DFT results

ScSI in Pmmn by HSE06 hybrid DFT → calculated band gap 2.9 eV
Na$_2$MnGe$_2$Se$_6$ in I4/mcm, structure relaxed with r2SCAN+rVV10 by HSE06 hybrid DFT → calculated band gap 2.3 eV; vs observed: optical gap 1.93 eV (an indirect gap, at an unstated temperature, by UV-vis-NIR spectroscopy)
layered perovskite Sr2RuO4 in I4/mmm by BLYP → spin moment at the Ru site 0.59 Bohr magnetons
Heusler Pd$_2$HfAl by r2SCAN meta-GGA → formation enthalpy -0.8 eV atom⁻¹
cubic diamond (C) by DFT (PBEsol) → ε(0) 6; vs observed: static permittivity 5.7 (diamond, CVD)
zincblende InAs by r2SCAN0 → calculated lowest direct bandgap 1.26 eV; vs observed: band gap 0.36 eV (sphalerite, at Γ)
Rh2VSn in I4/mmm by revPBE → mean atomic volume 16 Å^3/atom; vs observed: volume 15.04 Å³/atom (diffraction)
β-SiC, structure relaxed at the r²SCAN level by r2SCAN with independent particles and G0W0's gap → high-frequency dielectric constant ε$_∞$ 5.96; vs observed: electronic permittivity 6.52 (3C, index squared extrapolated to zero photon energy, refractive index extrapolation)
C15 LuRh$_2$ in Fd-3m by rev-vdW-DF2 → mean atomic volume 17 Å^3/atom; vs observed: volume 16.58 Å³/atom (diffraction)
GdAgGe in P-62m by DFT (PBEsol) → mean atomic volume 20 Å^3/atom; vs observed: volume 20.92 Å³/atom (diffraction)
CsGdCdSe$_3$ in Cmcm, structure relaxed with r2SCAN+rVV10 by r2SCANh → calculated lowest direct bandgap 3.25 eV; vs observed: band gap 2.54 eV (single crystal, (001) face)
ScCu$_2$ in I4/mmm by LAK → mean atomic volume 16 Å^3/atom
alpha-BiFeO$_3$ by PBE0 → calculated band gap 4.3 eV
NaOsO$_3$ in Pnma by RPBE → calculated band gap 0.2 eV; vs observed: band gap 0.1 eV (extrapolated to 0 K, by optical conductivity)
Rb4Ge(P2S6)2 in C2/c by DFT (PBEsol) → mean atomic volume 27 Å^3/atom; vs observed: volume 27.35 Å³/atom (293 K, diffraction)
NaIn(TeO$_3$)$_2$ in Pbca by DFT (PBE) → a-axis lattice constant 8.409 angstrom, lattice parameter b 13.882 angstrom, unit-cell edge length c 10.818 angstrom; vs observed: a = 8.265, b = 13.568, c = 10.673 Å (298 K, diffraction, on the paper's own axes)
FeGe(OH)$_6$ in P1 by revTPSS → spin moment at the Fe site 3.42 Bohr magnetons
monoclinic LaPO$_4$ by PBE0 → high-frequency dielectric constant ε$_∞$ 3.16
NaScSe2O6 in Pnma, orthorhombic by HSE06 hybrid DFT → mean atomic volume 15 Å^3/atom; vs observed: volume 14.24 Å³/atom (298 K, diffraction)
bismuthinite (Bi$_2$S$_3$) in Pnma by PBE+D3 → effective isotropic shear modulus μ 22.5 GPa, E$_{iso}$ 57.1 GPa, Poisson coefficient ν in the isotropic approximation 0.269, elastic stiffness constant C$_{11}$ 56.9 GPa, elastic stiffness constant C$_{12}$ 26.3 GPa, elastic stiffness constant C$_{13}$ 22.9 GPa; vs observed: Young's modulus 41.5 GPa
Cr2GaC in P63/mmc by r2SCAN+D3 → formation enthalpy -0.1 eV atom⁻¹
KAg2SbS4 in I-42m, on the r2SCAN+rVV10 structure by DD-r2SCANH with spin-orbit coupling → calculated band gap 1.6 eV
LiGaO2 in Pna21 by HSE06 hybrid DFT → mean atomic volume 11 Å^3/atom; vs observed: volume 10.75 Å³/atom (diffraction)
hexagonal ZnS, structure relaxed at the r²SCAN level by an optimally tuned hybrid with spin-orbit coupling → calculated band gap 4.1 eV; vs observed: band gap 3.91 eV (2H, 2 K, gap at Gamma)
CuBa2TeO6 in C2/m, monoclinic by PBE+D3 (remark: the highest of several in any direction) → LO phonon frequency at Γ 644 cm-1
B2 NiAl by BLYP → mean atomic volume 12 Å^3/atom; vs observed: volume 11.96 Å³/atom (diffraction)
B2 ZrIr by BLYP → a-axis lattice constant 3.353 angstrom; vs observed: a = 3.318 Å (B2)
monoclinic Cu$_6$Sn$_5$ by DFT (PBE) → bulk modulus B 81 GPa; vs observed: bulk modulus 84.4 GPa (ultrasonic pulse-echo)
hexagonal HoMnO$_3$ in P6$_3$cm by r2SCAN0 (remark: 4f levels left out) → calculated lowest direct bandgap 3.79 eV; vs observed: optical gap 1.35 eV (powder, absorption edge)
SnGeS$_3$ in P2$_1$/c by r2SCAN meta-GGA → formation enthalpy -0.4 eV atom⁻¹
211 MAX phase Cr$_2$AlC by LAK → elastic stiffness constant C$_{33}$ 297 GPa, elastic stiffness constant C$_{44}$ 116 GPa, elastic stiffness constant C$_{66}$ 120 GPa
NaInTe$_2$ in I4/mcm, structure relaxed with r2SCAN+rVV10 by QSGW → calculated band gap 2.0 eV